DFT results

Compound, Symmetry, Case, Theory, Remark, Result, expt.
ordered Sn0.25Si0.75O2, "C2, monoclinic", -, LAK, doubtful: it includes the strain energy of another functional's geometry, formation energy -2.67 eV atom⁻¹, -
calcium cadmium zinc sulfide CaCdZn6S8, "P-42m, tetragonal", -, GGA-PBE, -, elastic modulus C13 51.81 GPa; elastic modulus C33 81.04 GPa; elastic modulus C44 26.36 GPa; Voigt-Reuss-Hill Poisson ratio ν_VRH 0.344; polycrystalline longitudinal elastic wave velocity v_l 4.904 km s⁻¹; isotropic aggregate V_S 2.389 km s⁻¹, -
1T-platinum diselenide, -, -, PBE+D3(BJ), -, electronic density of states near the Fermi level (within about 0.2 eV) 0.245 states/eV per atom; avg. Fermi velocity v_F 4.599 10⁵ m/s; Hill-averaged shear modulus G_H 43.76 GPa; Hill-averaged Young's modulus 108.7 GPa; elastic modulus C11 192.4 GPa; elastic modulus C12 61.76 GPa, -
tantalum vanadium carbide Ta2VC3, "I4/mmm, tetragonal", -, PET-OMat-S (machine-learned potential), -, formation energy -0.56 eV atom⁻¹, -
MgO, P42/mnm, -, PET-OMat-S (machine-learned potential), -, average volume per atom 12.8 A^3/atom, MgO (Fm-3m): volume 9.33 Å³/atom (diffraction)
Li2Mg3As2S, "P4/mmm, tetragonal", -, GGA-PBE, -, ρ 3.075 g/cm^3; ⟨d_NN⟩ 2.615 Å; cell parameter a 3.860 Å; lattice parameter c 9.739 Å; average S-site bond length (6 nearest neighbors) 2.636 Å, -
Ti2NbN3, P-3m1, -, GGA-PBEsol, doubtful: it includes the strain energy of another functional's geometry, formation energy -1.71 eV atom⁻¹, -
beta′-AgZn, "Pm-3m, cubic", -, GGA-PBEsol, -, average volume per atom 15.1 A^3/atom, volume 15.72 Å³/atom (diffraction)
Pt3Sb, I4/mmm, -, r²SCAN, doubtful, electronic density of states near the Fermi level (within about 0.2 eV) 0.155 states/eV per atom, -
cubic perovskite lead titanate, -, -, r2SCAN+rVV10, -, formation energy -2.59 eV atom⁻¹, PbTiO3 (P4mm): formation enthalpy -1195 kJ/mol (298 K)
MgSnN2, P3m1, at 10 GPa, PET-OMAD-S (machine-learned potential), without LO-TO splitting, highest-frequency Γ mode without LO–TO splitting 690 cm^-1, -
ordered GeSc2Se1.5Te2.5, "R3m, rhombohedral", -, optB88-vdW, -, electronic density of states near the Fermi level (within about 0.4 eV) 0.824 states/eV per atom, -
hafnium niobium nitride HfNb2N3, "P2/m, monoclinic", -, GGA-PBE, -, average volume per atom 11.1 A^3/atom, -
lead mercury sulfide Pb3HgS4, "P3m1, trigonal", -, r²SCAN, -, conduction-band effective mass 0.20 m0, -
titanium gallium phosphide TiGaP, "P-62m, hexagonal", -, MACE-MPA-0 (machine-learned potential), -, lowest Γ-point phonon frequency excluding acoustic modes (imaginary reported as negative) 70.47 cm^-1, -
tantalum vanadium nitride TaVN2, "P-6m2, hexagonal", -, LDA, -, formation energy -1.54 eV atom⁻¹, -
orthorhombic zinc germanium nitride, "Pna21, orthorhombic", -, GGA-PBE, -, maximum first-shell Zn–neighbour separation r_max 2.070 Å, -
ordered Ta0.5Nb0.5N, "Imm2, orthorhombic", +3% (001) biaxial strain, HSE06@PBE, -, theoretical energy gap 0.96 eV, -
zinc-blende tungsten carbide, -, -, GGA-PBE, -, incompressibility 263 GPa, "WC (WC type, P-6m2): bulk modulus 384 GPa"
LaTiO2Se, P4/mmm, -, SevenNet-0 (machine-learned potential), -, average volume per atom 16.6 A^3/atom, -
zinc metastannate, "C2/m, monoclinic", -, GGA-PBEsol, -, average Zn-site bond length (4 nearest neighbors) 1.955 Å, -
TaNbC2, C2/m, -1.6% uniaxial strain along [001], GGA-PBEsol, -, theoretical energy gap 0.00 eV, -
ZrSi2O6, "C222, orthorhombic", -, rigid-ion Morse (force field), -, average volume per atom 17.7 A^3/atom, -
tungsten monosulfide, "P-6m2, hexagonal", -, LDA, -, theoretical energy gap 0.00 eV, -